compound	space group	case	lab value	functional	remark	result
orthorhombic BrF$_{5}$	Cmc2$_{1}$, No. 36	P = 3 GPa	-	HISS	-	calculated lowest direct band-gap energy E$_{dir}$ 5.894 eV
monoclinic KLiSnS$_{2}$	C2/m, No. 12	P = 2 GPa	-	DD-RSH-CAM	-	calculated lowest direct band-gap energy E$_{dir}$ 3.122 eV
Ag2HgSiSeTe3	Cm	-	-	r²SCAN	-	calculated lowest direct band-gap energy E$_{dir}$ 0.470 eV
tetragonal SrAl$_{2}$Te$_{4}$	I422, No. 97	-1.5% equibiaxial strain in (001)	-	HSE	-	calculated lowest direct band-gap energy E$_{dir}$ 2.301 eV
Mo3S3Se2Te	P3m1	-0.8% uniaxial strain along [1-100]	-	GFN1-xTB (tight binding)	doubtful: it relaxed to a cell whose proportions differ from the given one's by over 8%	calculated lowest direct band-gap energy E$_{dir}$ 0.385 eV
tetragonal BaPbO3	I4/mcm	-	-	optB88-vdW	doubtful: the gap is so narrow that the bands may be crossed or inverted	calculated lowest direct band-gap energy E$_{dir}$ 0.156 eV
cubic Sr$_{6}$ZrO$_{8}$	Fm$\bar{3}$m, No. 225	uniaxial [111] strain of +4.5%	-	CAM-B3LYP	-	calculated lowest direct band-gap energy E$_{dir}$ 8.111 eV
tetragonal ordered ZnSn$_{0.5}$Ge$_{0.5}$As$_{2}$	I$\bar{4}$, No. 82	-	-	PBEsol0	-	calculated lowest direct band-gap energy E$_{dir}$ 1.575 eV
trigonal PbCdSSe	P3m1, No. 156	-	-	mBJ	-	calculated lowest direct band-gap energy E$_{dir}$ 2.235 eV
trigonal Pb$_{3}$Mg$_{3}$Se$_{5}$Te	P3m1, No. 156	lattice parameters set to Cd$_{3}$Mg$_{3}$Se$_{5}$Te values	-	CAM-B3LYP	-	calculated lowest direct band-gap energy E$_{dir}$ 4.052 eV
HgHfCl6	R-3	+4.5% uniaxial strain along [0001], other dimensions held	-	r²SCAN+D3(BJ)-ATM	-	calculated lowest direct band-gap energy E$_{dir}$ 2.489 eV
trigonal CaMg$_{2}$AsSb	P3m1, No. 156	-	-	evGW0@r²SCAN	-	calculated lowest direct band-gap energy E$_{dir}$ 2.137 eV
trigonal Zn$_{6}$S$_{4}$SeTe	P3m1, No. 156	-	-	HSE	-	calculated lowest direct band-gap energy E$_{dir}$ 1.183 eV
greenockite (CdS)	-	uniaxial [1$\bar{1}$00] strain of -0.5%	unstrained CdS (P63mc): band gap 2.5 eV	PBEsol0	-	calculated lowest direct band-gap energy E$_{dir}$ 2.459 eV
half-Heusler TiCoAs	-	P = 16 GPa	-	GGA-PBEsol	-	calculated lowest direct band-gap energy E$_{dir}$ 2.242 eV
trigonal Al$_{3}$PAs$_{2}$	P3m1, No. 156	-	-	B1WC	-	calculated lowest direct band-gap energy E$_{dir}$ 2.664 eV
chalcopyrite ZnSiAs$_{2}$	I$\bar{4}$2d, No. 122	P = 0.5 GPa	ZnSiAs2 (chalcopyrite, I-42d) at ambient pressure: smallest direct gap 2.12 eV (300 K, A transition, pseudodirect material)	PBEsol+D3	-	calculated lowest direct band-gap energy E$_{dir}$ 0.972 eV
monoclinic InTaSe$_{4}$	P2/c, No. 13	uniaxial [100] strain of +2%	-	HISS+SOC	-	calculated lowest direct band-gap energy E$_{dir}$ 0.790 eV
tetragonal LaCdAsO	P4/nmm, No. 129	lattice parameters set to LaZnAsO values	-	HSE	-	calculated lowest direct band-gap energy E$_{dir}$ 2.040 eV
trigonal MgCd$_{2}$S$_{3}$	P3m1, No. 156	-1% equibiaxial strain in (0001)	-	HSE	-	calculated lowest direct band-gap energy E$_{dir}$ 2.535 eV
hexagonal ordered Ca$_{2}$NCl$_{0.5}$I$_{0.5}$	P$\bar{6}$m2, No. 187	P = 8 GPa	-	TPSSh	-	calculated lowest direct band-gap energy E$_{dir}$ 3.110 eV
hexagonal MgMoN$_{2}$	P6$_{3}$/mmc, No. 194	-	-	HSEsol	-	calculated lowest direct band-gap energy E$_{dir}$ 2.372 eV
monoclinic MgSnP$_{2}$O$_{8}$	C2/m, No. 12	-0.5% equibiaxial strain in (100)	-	LDA	-	calculated lowest direct band-gap energy E$_{dir}$ 3.085 eV
trigonal BaAg$_{2}$Te$_{2}$	P$\bar{3}$m1, No. 164	-	-	HSE	-	calculated lowest direct band-gap energy E$_{dir}$ 1.764 eV; directionally averaged hole effective mass (harmonic mean) 0.257 m_e
tetragonal ordered Mg$_{0.2}$Zn$_{0.8}$Se	I$\bar{4}$m2, No. 119	(001) in-plane biaxial strain of -4.5%, no out-of-plane cell relaxation	-	r²SCAN	-	calculated lowest direct band-gap energy E$_{dir}$ 2.405 eV
monoclinic CsCdAs	C2/m, No. 12	lattice parameters set to CsZnAs values	-	TASK	-	calculated lowest direct band-gap energy E$_{dir}$ 1.614 eV
SnPtS2TeSe	C2/m	+2.4% uniaxial strain along [010]	-	HSE06+D3(BJ)	-	calculated lowest direct band-gap energy E$_{dir}$ 0.969 eV
trigonal Hf$_{2}$SnSSe$_{5}$	P3m1, No. 156	uniaxial [11$\bar{2}$0] strain of +2.4%	-	HSE06+D3(BJ)	-	calculated lowest direct band-gap energy E$_{dir}$ 1.686 eV; elastic strain energy 4.984 meV per atom; longitudinal stress in uniaxial tension (+) or compression (−) 2.756 GPa
Ruddlesden-Popper Ba$_{2}$SnO$_{4}$	-	[001]–[100] shear strain: +1.5%	-	LDA	-	calculated lowest direct band-gap energy E$_{dir}$ 2.964 eV
trigonal Se	P3$_{2}$21, No. 154	-	Se (P21/c): optical gap 2.2 eV (300 K, optical transmission)	RS-DDH	-	calculated lowest direct band-gap energy E$_{dir}$ 2.401 eV
trigonal Cd$_{2}$ZnF$_{6}$	P$\bar{3}$m1, No. 164	-	-	HSE	-	calculated lowest direct band-gap energy E$_{dir}$ 4.746 eV
InGa3P3Sb	P3m1	at 3 GPa	-	PBE0	-	calculated lowest direct band-gap energy E$_{dir}$ 1.000 eV